First-principles data

When the neutral fluorine vacancy in monoclinic MnKF₂Cl₂ (space group C2/m) (supercell size: 24 atoms) is calculated with r2SCAN (remark: not the ground state), the total spin magnetic moment of the cell is 17 Bohr magnetons and the largest local magnetic moment (spin contribution) is 4.109 Bohr magnetons.

When arsenic-site germanium in rhombohedral SnLiAs (space group R3̄m) (25% Ge doping) is calculated with r2SCAN, the lattice parameter along the a axis is 4.181 Å, the cell parameter along the c axis is 26.29 Å, the mean distance between the dopant and its 7 nearest neighbours is 2.669 Å and the per-atom volume change ΔV/V_0 is -0.518 %.

We ran r2SCAN on a neutral tin antisite on the gold site in tetragonal SnAu₂Ti (space group P4/mmm) (supercell size: 32 atoms) and found that its average outward breathing displacement of the defect's nearest neighbours is 0.035 Å and its largest atomic shift in the host crystal is 0.150 Å.

When defect chalcopyrite Ga₂MnSe₄ is calculated with PBEsol+SOC, the largest local magnetic moment (spin contribution) is 4.220 Bohr magnetons and the maximum magnitude of the site-projected orbital moment is 0.015 Bohr magnetons. Measurements on Ga2MnSe4 (I-4) find an ordered moment of 4.8 μB (for Mn, neutron powder diffraction at 4.2 and 3 K).